Simulation summary

We ran PBE+D3(BJ) on β-V2O5 (space group P21/m) and found that its lattice parameter a is 6.316 angstrom, its unit-cell edge length b is 3.547 angstrom, its lattice constant c is 7.270 angstrom, its D_calc is 3.708 g/cc, its mean nearest-neighbour distance is 1.699 angstrom and its ∠(a, c) of the conventional cell is 90.03 °. In experiments on it, a = 7.114 Å (beta, monoclinic high-pressure polymorph, powder, crystal structure data from earlier work, on the paper's own axes). In experiments on V2O5 (rhombic, Pmmn), the density is 3.357 g/cm³ (291 K).
We ran DFT (PBE) on beta-Ta2N (uniaxially strained by -1.2% along [0001]) and found that its lattice parameter a is 5.337 angstrom, its lattice constant c is 4.902 angstrom, its D_calc is 15.49 g/cc, its mean nearest-neighbour distance is 2.154 angstrom, its minimum first-shell distance around Ta is 2.150 angstrom and its longest Ta–X distance (X = first-shell neighbor) is 2.169 angstrom. When unstrained Ta2N (hexagonal) is measured, the density is 15.81 g/cm³. When unstrained Ta2N (trigonal, P-31m) is measured, a = 5.255, c = 4.919 Å.
When GeBi3SbTe7 (space group P3m1) is calculated with rev-vdW-DF2, the lattice parameter a is 4.373 angstrom, the lattice constant c is 24.00 angstrom, the D_calc is 7.164 g/cc and the mean nearest-neighbour distance is 3.071 angstrom.
When Ga3AlO6 (space group Cm) (-0.5% biaxial strain in the (100) plane) is calculated with DFT (PBE), the lattice parameter a is 12.37 angstrom, the unit-cell edge length b is 3.025 angstrom, the lattice constant c is 5.809 angstrom, the D_calc is 5.226 g/cc, the mean nearest-neighbour distance is 1.877 angstrom and the minimum first-shell distance around O is 1.852 angstrom.
When LiPtF6 (space group R-3) (+0.5% uniaxial strain along [0001]) is calculated with DFT (PBE), the lattice parameter a is 5.166 angstrom, the lattice constant c is 13.75 angstrom, the D_calc is 4.955 g/cc, the mean nearest-neighbour distance is 1.939 angstrom, the minimum first-shell distance around Li is 2.048 angstrom and the longest Li–X distance (X = first-shell neighbor) is 2.048 angstrom. In the lab, unstrained LiPtF6 (R-3) shows a = 4.975 Å (single crystal, 100 K, single-crystal X-ray diffraction).
When SrCeO3 (space group P3m1) (+2.4% equibiaxial strain in (0001)) is calculated with DFT (PBE), the lattice parameter a is 3.954 angstrom, the lattice constant c is 5.927 angstrom, the D_calc is 5.705 g/cc, the mean nearest-neighbour distance is 2.321 angstrom, the minimum first-shell distance around Sr is 2.445 angstrom and the longest Sr–X distance (X = first-shell neighbor) is 2.843 angstrom. Experiment gives unstrained SrCeO3 (monoclinic perovskite) a density of 5.765 g/cm³ (theoretical density).
When Sc2MnAlO6 (space group P4/mmm) (at a pressure of 8 GPa) is calculated with DFT (PBE), the lattice parameter a is 3.632 angstrom, the lattice constant c is 7.285 angstrom, the D_calc is 4.629 g/cc, the mean nearest-neighbour distance is 1.957 angstrom and the avg. NN distance at the Sc site (12 neighbors) is 2.571 angstrom.
When CoNi3Ge2Si2 (space group Pm) is calculated with DFT (PBE), the lattice parameter a is 5.366 angstrom, the unit-cell edge length b is 3.285 angstrom, the lattice constant c is 5.824 angstrom, the D_calc is 7.060 g/cc, the mean nearest-neighbour distance is 2.315 angstrom and the ∠(a, c) of the conventional cell is 90.15 °.